Simulation summary

| compound | symmetry | system | functional | remark | result | observed |
|---|---|---|---|---|---|---|
| PbSi3C2Ge2 | Amm2 | - | GGA-PBE | - | density of states within about 0.2 eV of the Fermi level 0.246 states/eV per atom | - |
| PbNbO3 | Pm-3m | - | AM05 | - | density of states within about 0.2 eV of the Fermi level 0.399 states/eV per atom | - |
| ordered Cd0.5Zn0.5SiO3 | R3 | - | GGA-PBEsol | - | theoretical smallest direct gap 3.137 eV | - |
| InNi2Sb | Pmn21 | -4.5% [001] uniaxial strain, lateral dimensions fixed | GGA-PBEsol | - | density of states within about 0.2 eV of the Fermi level 0.439 states/eV per atom; energy relative to the unstrained cell 14.38 meV/atom; uniaxial stress, positive in tension -6.359 GPa | - |
| PbTiO3 | P4/mbm | - | LDA+U | - | energy relative to the Pm-3m structure 0.00 meV/atom | - |
| VTi3O8 | P-4m2 | external pressure of 2.5 GPa | LAK | - | magnetic moment 0.08 μB/atom | - |
| GeSb2Se4 | - | sheet | SCAN | doubtful | electron affinity 4.67 eV | - |
| GeBi2SeTe3 | Imm2 | - | PET-OMat-S (machine-learned potential) | - | formation energy -0.11 eV/atom | - |
| IrMgBa2O6 | Fm-3m | external pressure of 20 GPa | SCAN | not the ground state | density of states within about 0.2 eV of the Fermi level 0.757 states/eV per atom; largest spin moment on one atom 0.000 μB | - |
| NiCuCoRh | Pmm2 | ordered Pmm2 structure with 100% unlike-atom pairs | GGA-PBE | - | density of states within about 0.4 eV of the Fermi level 1.226 states/eV per atom; spin polarisation near the Fermi level -55.01 %; largest spin moment on one atom 1.959 μB; energy relative to the Pmm2 order with 50% unlike pairs -29.07 meV/atom | - |
| Rb3Cl2Br | P-6m2 | - | r²SCAN | - | electron effective mass 0.42 m_e | - |
| HfSi4C5 | I-4 | - | r²SCAN | without LO-TO splitting | highest zone-center phonon 814 cm-1 | - |
| ZnBi | Pbca | +0.8% biaxial strain in the (001) plane | GGA-PBEsol | - | density of states within about 0.4 eV of the Fermi level 0.155 states/eV per atom; energy relative to the unstrained cell 0.724 meV/atom; mean in-plane stress, positive in tension 0.599 GPa | - |
| PdTe2 | - | two-dimensional (2D) nanosheet, in-plane strain: +2%, biaxial | HSE06@PBE | - | theoretical smallest direct gap 1.863 eV | - |
| CoPtFeMn | Pmmm | (100) in-plane biaxial strain of +0.5% | GGA-PBE | - | magnetic moment 0.00 μB/atom | - |
| Fe6La6As12P5 | Fmm2 | - | GGA-PBE | - | lattice constant a 14.81 Å; lattice constant b 15.08 Å; lattice constant c 10.53 Å | - |
| GdLaB12 | Fm-3m | -1% [110] uniaxial strain | GGA-PBEsol | - | density 5.112 g/cm³; mean distance to the nearest neighbour 1.829 Å; shortest distance from B to its first shell of neighbours 1.634 Å; longest distance from B to its first shell of neighbours 1.747 Å; mean transverse strain 0.296 % | - |
| ordered Cs0.5K0.5F | R-3m | external pressure of 2 GPa | r²SCAN | - | theoretical band gap 6.68 eV | - |
| Mo2LaLiO8 | I-4 | external pressure of 4 GPa | HSE06@PBE | - | theoretical band gap 5.27 eV | - |
| Ga2AlInAsBi3 | Cm | +1% [010] uniaxial strain | GGA-PBEsol | - | theoretical band gap 0.00 eV | - |
| rutile-type NiF2 | - | - | PET-OMat-S (machine-learned potential) | - | shear modulus (Hill average) 45.59 GPa; Young's modulus (Hill average) 120.1 GPa; Poisson's ratio (Hill average) 0.317; longitudinal speed of sound in a polycrystal 6.045 km/s; transverse speed of sound in a polycrystal 3.131 km/s; elastic Debye temperature 462.2 K | shear modulus = 45.2 GPa (single crystal, Voigt-Reuss-Hill average of measured single-crystal constants), Poisson's ratio = 0.331 (rutile, 300 K, Hill average from single-crystal elastic constants, ultrasonic pulse), longitudinal speed of sound = 6.147 km/s (rutile, 300 K, isotropic Hill average from single-crystal elastic constants, ultrasonic pulse), transverse speed of sound = 3.088 km/s (rutile, 300 K, isotropic Hill average from single-crystal elastic constants, ultrasonic pulse), Debye temperature = 459 K (single crystal, from elastic constants) |
| Al5Nb | P6322 | - | WC | doubtful | density of states within about 0.4 eV of the Fermi level 0.501 states/eV per atom | - |
| Y2La2N3F3 | Pm | -1.6% [001] uniaxial strain | SevenNet-0 (machine-learned potential) | - | volume 17.4 Å³/atom | - |
| ordered CdSe0.5Te0.5 | R3m | - | GGA-PBEsol | - | volume 31.2 Å³/atom | - |
| NbFe3Li3O8 | R-3m | -0.75% [0001] uniaxial strain | GGA-PBE | - | magnetic moment 0.93 μB/atom | - |
| TaNb4C5 | R-3m | on the lattice of TaNb4N5 | r²SCAN | - | density of states within about 0.2 eV of the Fermi level 0.354 states/eV per atom | - |
| Ti4CN3 | Pmmm | +4.5% biaxial strain in the (001) plane | GFN1-xTB (tight binding) | - | energy relative to the unstrained cell 48.41 meV/atom; mean in-plane stress, positive in tension 16.77 GPa | - |
| AgCo | P4/mmm | keeping the CoPt lattice | GGA-PBEsol | - | mean distance to the nearest neighbour 2.628 Å; mean distance from the Ag site to its 12 nearest neighbours 2.638 Å | - |
| SnSiGe2 | R3m | -2.4% uniaxial strain along [0001] | PET-MAD-S 1.6 (machine-learned potential) | - | volume 24.7 Å³/atom | - |
| Al2CuAg | P4mm | - | rev-vdW-DF2 | doubtful | mean Fermi velocity 8.945 10⁵ m/s | - |
| CrRu4NbN6 | P-3m1 | - | LAK | - | theoretical band gap 0.00 eV | - |
| ordered Mg0.375Cd0.625Te | Amm2 | ordered Amm2 structure with 54% unlike-atom pairs | GLLB-SC | - | electron effective mass 0.14 m_e | - |